{"compound": "TiPtSiGe", "space_group": "Pmn21", "method": "DFT (PBE)", "electronic density of states near the Fermi level (within about 0.2 eV) [states/eV per atom]": 0.422}
{"compound": "In4GaSc3N8", "space_group": "P3m1", "method": "r2SCAN meta-GGA", "electron band mass [m₀]": 0.20}
{"compound": "PbSi4C3Ge2", "space_group": "R3m", "system": "pressurized to 4 GPa", "method": "rev-vdW-DF2", "volume [Å³ per atom]": 14.6}
{"compound": "BiPF10", "space_group": "P-1", "system": "under biaxial strain of +1% in the (010) plane", "method": "PBE+D3(BJ)", "volume [Å³ per atom]": 15.3}
{"compound": "2H-AlN", "method": "PBEsol+D3", "electron band mass [m₀]": 0.36}
{"compound": "A-type Y2O3", "system": "under biaxial strain of -0.5% in the (0001) plane", "method": "DFT (PBEsol)", "theoretical energy band gap [eV]": 4.11, "observed": "unstrained Y2O3 (Ia-3): band gap = 5.6 eV (approximate)"}
{"compound": "ordered Sn0.5Ge2.5N4", "space_group": "R-3m", "system": "under biaxial strain of -2.4% in the (11-20) plane", "method": "DFT (PBEsol)", "electron band mass [m₀]": 0.29}
{"compound": "TiSn2S6", "system": "free-standing 2D crystal, isotropic in-plane strain of +0.75%", "method": "DFT (PBE)", "remark": "doubtful", "electron band mass [m₀]": 0.87}
{"compound": "Ba2FeNbO6", "space_group": "P4/mmm", "system": "under biaxial strain of -2% in the (110) plane", "method": "DFT (PBEsol)", "remark": "not the ground state", "strain along the (110) plane normal [%]": 1.248}
{"compound": "Fe4GaAlB4", "space_group": "Cmmm", "system": "↑↓↑↓ spin stacking of (001) planes", "method": "DFT (PBEsol)", "electronic density of states near the Fermi level (within about 0.2 eV) [states/eV per atom]": 0.596, "max. atomic spin moment ms [μ_B]": 1.326}
{"compound": "NaCl-type InAs", "method": "PBE+D3(BJ)", "volume [Å³ per atom]": 22.9, "observed": "InAs (F-43m): volume = 27.79 Å³/atom (diffraction)"}
{"compound": "ordered Mg0.4Zn0.6O", "space_group": "R3m", "system": "uniaxial [0001] strain of -3%", "method": "PBEsol+D3", "mh* (harmonic average over directions) [m₀]": 0.820, "energy relative to the unstrained structure [meV/atom]": 5.324, "uniaxial tensile stress (negative in compression) [GPa]": -4.750}
{"compound": "TaVSe5", "space_group": "I4mm", "method": "vdW-DF-cx", "net magnetization [μ_B/atom]": 0.06}
{"compound": "In5AlSb6", "space_group": "Immm", "method": "TPSS", "remark": "doubtful: it includes the strain energy of another functional's geometry", "formation energy per atom [eV atom⁻¹]": 0.05}
{"compound": "RuAs", "space_group": "P63mc", "method": "rSCAN", "electronic density of states near the Fermi level (within about 0.2 eV) [states/eV per atom]": 0.567, "mean Fermi speed [10⁵ m/s]": 5.282}
{"compound": "ordered Zr0.5Ti0.5O2", "space_group": "I-4m2", "system": "uniaxial [001] strain of +3%", "method": "rigid-ion Morse (force field)", "lowest optical-branch frequency at the BZ center (negative for an imaginary mode) [cm⁻¹]": 212.5}
{"compound": "GaB3N2As2", "space_group": "Pmm2", "system": "at the lattice parameters of GaB3N2P2", "method": "vdW-DF-cx", "theoretical direct band gap [eV]": 0.461}
{"compound": "ZnO", "space_group": "P42/mnm", "system": "under biaxial strain of +1% in the (001) plane", "method": "HSE06@PBE", "theoretical energy band gap [eV]": 2.53, "observed": "unstrained ZnO (hexagonal, P63mc): band gap = 3.3 eV"}
{"compound": "ordered SnS1.5Te0.5", "space_group": "C2", "method": "GW (G0W0@PBE)", "theoretical energy band gap [eV]": 2.49}
{"compound": "cubic LaAlO3", "system": "shear strain of +2.25% between the [001] and [110] directions", "method": "HSE06@PBE", "theoretical energy band gap [eV]": 5.07, "observed": "unstrained LaAlO3 (perovskite): band gap = 5.6 eV (d-state bandgap)"}
{"compound": "Ti6InPb", "space_group": "P-6m2", "system": "-1% biaxial strain in the (11-20) plane", "method": "DFT-LDA", "remark": "doubtful", "electronic density of states near the Fermi level (within about 0.2 eV) [states/eV per atom]": 0.878}
{"compound": "Cd5ZnS5Se", "space_group": "P2", "system": "uniaxial [001] strain of -1.5%", "method": "DFT-LDA", "electron band mass [m₀]": 0.09}
{"compound": "TiYAl2O6", "space_group": "P4/mmm", "method": "MACE-MPA-0 (machine-learned potential)", "volume [Å³ per atom]": 9.9}
{"compound": "InGa3Al2Sb6", "space_group": "Cm", "system": "uniaxial [010] strain of -2.4%", "method": "DFT (PBEsol)", "longest Sb–neighbour distance in the first coordination sphere [Å]": 2.786, "average Poisson strain [%]": 0.595}